We ran DFT (PBEsol) on MgCd3S2Se2 (Cm, monoclinic) and found that its volume per atom is 25.9 Å³ per atom. When In2GaAlO6 (P-6m2, hexagonal) (+2% biaxial strain in the (0001) plane, other dimensions held) is calculated with DFT (PBE) (remark: without LO-TO splitting), the highest phonon wavenumber at q = 0 (without LO–TO splitting) is 669 1/cm. When cassiterite (tin dioxide) (-3% uniaxial strain along [001]) is calculated with DFT-LDA, the frequency of the lowest Γ-point optical mode (negative values denote imaginary frequencies) is 79.25 1/cm. We ran DFT (PBEsol) on cubic double perovskite Sr2CaWO6 and found that its formation energy is -2.83 eV/atom. We ran PET-MAD-S 1.6 (machine-learned potential) on Sm-type lithium and found that its B0 is 13 GPa. As measured, Li (Im-3m) has a bulk modulus of 13.3 GPa (single crystal, from single-crystal elastic constants). We ran DFT (PBEsol) on InAlO3 (R3, rhombohedral) (+1.5% biaxial strain in the (0001) plane) and found that its strain energy per atom is 6.247 meV per atom and its average in-plane stress (tensile positive) is 6.353 GPa. We ran DFT (PBEsol) on Ag2CuAl (P3m1, trigonal) (+0.8% uniaxial strain along [11-20]) and found that its average transverse strain is -0.262 %. When Mg2SSe (Pmn21) is calculated with DFT (PBE), the computed min. direct gap is 2.676 eV. We ran RPBE on InAl5N6 (P3m1, trigonal) (+5.4% shear strain between [0001] and [11-20]) and found that its harmonic average of the effective mass of holes over crystal directions is 0.812 m0. When TiWN2 (P3m1, trigonal) is calculated with r2SCAN meta-GGA, the formation energy is -1.08 eV/atom. When HfZr2Ti2N5 (R-3m, rhombohedral) is calculated with DFT-LDA (remark: doubtful: it includes the strain energy of another functional's geometry), the formation energy is -2.16 eV/atom. We ran DFT (PBE) on kyanite (Al2SiO5) (P-1, triclinic) and found that its formation energy is -2.90 eV/atom. Experiment gives Al2SiO5 (P-1) a formation enthalpy of -2594.2 kJ/mol, or -3.3609 eV/atom (kyanite, 298 K, assessed for consistency with phase equilibria). We ran SevenNet-l3i5 (machine-learned potential) on 2H-zinc sulfide (started as wurtzite) and found that its volume per atom is 20.3 Å³ per atom. Experiment gives ZnS (P63mc) a volume of 19.81 Å³/atom (diffraction). We ran EDIP (force field) on Si (Ia-3) (-1.5% biaxial strain in the (001) plane) and found that its volume per atom is 18.6 Å³ per atom. Measurements on unstrained Si (Ia-3) find a volume of 18.26 Å³/atom (diffraction). We ran r2SCAN meta-GGA on a 2D sheet of tungsten disulfide and found that its work function is 5.08 eV. We ran MACE-MPA-0 (machine-learned potential) on Rb2SnBr4Cl2 (I4/mmm, tetragonal) and found that its formation energy is -1.46 eV/atom. We ran DFT (PBE) on wurtzite InP (P63mc) and found that its volume per atom is 26.3 Å³ per atom. Experimentally, InP (F-43m) has a volume of 25.27 Å³/atom (diffraction). We ran DFT (PBE) on La2YAlO6 (P3m1, trigonal) and found that its me* is 0.60 m0. We ran SevenNet-0 (machine-learned potential) on BaRhAgIn2 (I4mm, tetragonal) (remark: doubtful: it relaxed to a cell whose proportions differ from the given one's by over 8%) and found that its C44 is 14.01 GPa, its ν (Hill average) is 0.383, its speed of sound (longitudinal, polycrystalline) is 3.131 km s⁻¹, its transverse sound velocity vt of the polycrystalline aggregate is 1.366 km s⁻¹ and its elastic-constant Debye temperature TD is 153.6 K. When AlB5N6 (R32, rhombohedral) (+1.6% uniaxial strain along [11-20]) is calculated with PBE+D3(BJ), the average transverse strain is -0.259 %. When CaMn4O8 (R-3m, rhombohedral) (-0.5% biaxial strain in the (0001) plane) is calculated with PW91, the net spin moment is 0.77 μB/atom. We ran RPBE on SrMnO3 (I4/mcm) (remark: doubtful: it includes the strain energy of another functional's geometry) and found that its formation energy is -2.23 eV/atom. When TaWMo (Amm2) is calculated with r2SCAN meta-GGA, the formation energy is -0.12 eV/atom. We ran rev-vdW-DF2 on ScGe2SbTe5 (P3m1, trigonal) (-3% biaxial strain in the (0001) plane, other dimensions held) and found that its mean nearest-neighbor separation is 2.887 Å, its d_min(Sb–first shell) is 2.938 Å and its first-shell Sb bond distance (max.) is 3.218 Å.